* tetragonal GeO2: HSE06@PBE theoretical lowest direct bandgap 2.926 eV [measured: band gap = 4.68 eV (rutile, 10 K, optical absorption)]
* rutile O2Sn (P4_2/mnm, tetragonal), -2% equibiaxial strain in (001): DFT-PBEsol theoretical lowest direct bandgap 0.560 eV [measured: O2Sn (P42/mnm): band gap = 3.6 eV (n-type)]
* MgO2Pb (P4/nmm, tetragonal), under uniaxial strain of +1.6% in the [001] direction, other dimensions fixed: GW (G₀W₀@PBE) theoretical lowest direct bandgap 2.773 eV
* wurtzite BN, -1.5% equibiaxial strain in (0001): DFT-PBE theoretical lowest direct bandgap 8.166 eV [measured: BN (hexagonal (h-BN), P63/mmc): smallest direct gap = 6.45 eV (film, doped, 300 K, photocurrent excitation spectroscopy)]